First-principles data

According to DFT-LDA, zinc-blende ZnSe has a calculated VBM–CBM gap of 1.2 eV. Measurements on it find a band gap of 2.67 eV (cubic, 300 K).

At the HSE06 hybrid DFT level, PdAgN2 (P6_3/mmc) shows a calculated VBM–CBM gap of 0.0 eV.

According to CAM-B3LYP, Be2F3I (Cm) has a calculated VBM–CBM gap of 8.8 eV.

At the DFT-LDA level, In2BNAs2 (Cm) (lattice fixed to that of In2BNP2) shows a calculated VBM–CBM gap of 0.0 eV.

According to DD-RSH-CAM, InAlTe2 (Cm) has a calculated VBM–CBM gap of 1.1 eV.

At the r2SCAN-L level, Hf3Te2 (I4/mmm) (+0.75% biaxial strain in the (001) plane) shows a calculated VBM–CBM gap of 0.0 eV.

At the HSE06 hybrid DFT level, InAl4N2P3 (R3m) (ε_biax = +1% in the (10-10) plane) shows a calculated VBM–CBM gap of 0.4 eV.

At the MS-B86bl level, hexagonal HgO shows a calculated VBM–CBM gap of 2.0 eV. Measurements on HgO (Pnma) find a band gap of 1.9 eV (powder).

At the HSE06 hybrid DFT level, LaScP2 (P4/mmm) shows a calculated VBM–CBM gap of 0.0 eV.

According to MN15, FeAlF5 (Immm) has a calculated VBM–CBM gap of 6.9 eV.

According to HSE12s, TiIrAgCu (F-43m) (on the lattice of TiIrPdCu) has a calculated VBM–CBM gap of 0.0 eV.

According to r2SCAN meta-GGA, In2S3 (R-3c) has a calculated VBM–CBM gap of 1.0 eV. Measurements on In2S3 (I41/amd) find a band gap of 2.12 eV (powder, optical characterisation).

According to r2SCAN meta-GGA, TaVMoRu (P4mm) (ε_biax = +1% in the (100) plane) has a calculated VBM–CBM gap of 0.0 eV.

At the HSE06 hybrid DFT level, AuAg3 (Fmmm) shows a calculated VBM–CBM gap of 0.0 eV.

According to HSE06 hybrid DFT, AgInSiSe4 (I-4) has a calculated VBM–CBM gap of 2.2 eV.

At the HSE06 hybrid DFT level, Sn3Ge8Si (P3m1) (applied [11-20]–[0001] shear of +4.5%) shows a calculated VBM–CBM gap of 0.0 eV.

At the DFT-LDA level, SiP (R-3m) shows a calculated VBM–CBM gap of 0.3 eV. Experimentally, SiP (Cmc21) has a band gap of 1.71 eV.

According to HSE06 hybrid DFT, TiRuSi (P-62m) (lattice fixed to that of TiCoSi) has a calculated VBM–CBM gap of 0.0 eV.

At the r2SCAN+SOC level, Pd3In (Pm-3m) (ε_biax = -1.5% in the (111) plane) shows a calculated VBM–CBM gap of 0.0 eV.

According to DD-RSH-CAM, Na2ZnO2 (Ibam) has a calculated VBM–CBM gap of 5.1 eV.

According to DFT-LDA, MgV2S2O4 (C2/m) has a calculated VBM–CBM gap of 1.2 eV.

At the DFT (PBEsol) level, Ni2AuSn2 (P3m1) (at 6 GPa) shows a calculated VBM–CBM gap of 0.0 eV.

At the HSE06 hybrid DFT level, Sr2AlAu (Amm2) shows a calculated VBM–CBM gap of 0.0 eV.

According to AM05, InAlAsSb (Pmm2) (at 0.5 GPa) has a calculated VBM–CBM gap of 0.2 eV.